Computed values

Calculations on AgCu2PS4 in Pmn21 (+1.6% uniaxial strain along [010]) with r2SCANh yield a calculated bandgap of 2.27 eV.
Calculations on NbW2Mo5 in #139 with WC yield a calculated bandgap of 0.00 eV.
With r2SCAN+rVV10, we obtain for tetradymite (Bi2Te2S) (-3% uniaxial strain along [11-20], other dimensions held) a calculated bandgap of 0.57 eV. Experimentally, unstrained Bi2Te2S (R-3m) has a band gap of 0.22 eV (polycrystal, from the Seebeck coefficient against temperature).
Calculations on ordered Sn0.125Si0.875 in #115 (-1.2% biaxial strain in the (001) plane) with PBE0 yield a calculated bandgap of 1.52 eV.
With HISS, we obtain for A15 V3Ge in Pm-3n (+1.2% uniaxial strain along [110]) a calculated bandgap of 0.00 eV. Measurements on unstrained V3Ge (A15, Pm-3n) find a band gap of 0 eV (a metal, no gap).
Calculations on Ba2TeCl2 in #164 with HSE06 hybrid DFT yield a calculated bandgap of 3.75 eV.
Calculations on CaTlSeCl in #160 with HSE06 hybrid DFT yield a calculated bandgap of 3.14 eV.
With HSE06 hybrid DFT, we obtain for Cs2ThCl5I in #107 a calculated bandgap of 5.14 eV.
Calculations on SnHfSiGeO7 in P1 (-1.2% uniaxial strain along [001]) with HSE06 hybrid DFT yield a calculated bandgap of 4.13 eV.
Calculations on SnGeSeTe in R3m with DFT (PBEsol) yield a calculated bandgap of 0.22 eV.
With HSE06 hybrid DFT, we obtain for Hf2CB in P4/nmm a calculated bandgap of 0.00 eV.
Calculations on NaCl-type barium monoxide with HSE06 hybrid DFT yield a calculated bandgap of 3.34 eV. Experiment gives BaO (Fm-3m) a band gap of 4.2 eV (single crystal).
With HSE06 hybrid DFT, we obtain for Li3CeBi2 in #164 (+1.5% biaxial strain in the (10-10) plane, other dimensions held) a calculated bandgap of 0.35 eV.
With HSEsol, we obtain for Al4S4TeSe in Cm (-1.5% biaxial strain in the (100) plane) a calculated bandgap of 1.39 eV.
Calculations on RbLiZnS2 in #15 with BEEF-vdW yield a calculated bandgap of 2.79 eV.
Calculations on YTiIr2 in #123 with SCAN+rVV10 yield a calculated bandgap of 0.00 eV.
Calculations on Fe3SnAl2 in #123 with vdW-DF-cx (remark: doubtful: the cell isn't fully relaxed) yield a calculated bandgap of 0.00 eV.
With HSE06 hybrid DFT, we obtain for CaRuCdH6 in #8 a calculated bandgap of 3.90 eV.
Calculations on NaAuS3 in #15 with HSE06 hybrid DFT yield a calculated bandgap of 2.46 eV.
Calculations on HfTi2C3 in P-3m1 (at 5 GPa) with DFT (PBEsol) yield a calculated bandgap of 0.00 eV.
Calculations on CaTiNiAs2 in I-4m2 with r2SCAN-L yield a calculated bandgap of 0.00 eV.
With HISS, we obtain for ordered TiRh2Si0.5Ge0.5 in #65 (+0.75% biaxial strain in the (001) plane) a calculated bandgap of 0.00 eV.
With DD-RSH-CAM+SOC, we obtain for GaClBrI in #11 a calculated bandgap of 5.74 eV.
Calculations on HfTaF6 in #225 with DFT-LDA (remark: doubtful: a missing or small moment may come from starting with too little spin, or none) yield a calculated bandgap of 0.00 eV.
With HSE06 hybrid DFT, we obtain for TlCdRhF6 in #149 a calculated bandgap of 4.12 eV.
With DFT-LDA, we obtain for ordered Cd0.5Zn0.5S0.5Se0.5 in #160 a calculated bandgap of 0.50 eV. In experiments on Cd0.5Zn0.5S0.5Se0.5 (wurtzite, P63mc), the band gap is 2.43 eV (film, 300 K, optical transmission).
Calculations on BaSrZnGe in #160 with HSE06 hybrid DFT yield a calculated bandgap of 0.00 eV.
With DFT (PBEsol), we obtain for YRhPtPd in #47 a calculated bandgap of 0.00 eV.
Calculations on La2Se3 in C2/m with r2SCAN meta-GGA yield a calculated bandgap of 2.16 eV. In experiments on La2Se3 (I-43d), the band gap is 2.3 eV.
Calculations on WRu3Al2 in #123 (+1% biaxial strain in the (100) plane) with HSE06 hybrid DFT yield a calculated bandgap of 0.00 eV.
With TASK, we obtain for BaCdAsH in #129 (on the lattice of BaMgAsH) a calculated bandgap of 1.59 eV.
With PBEsol+SOC, we obtain for Fe2Ge in P63/mmc a calculated bandgap of 0.00 eV.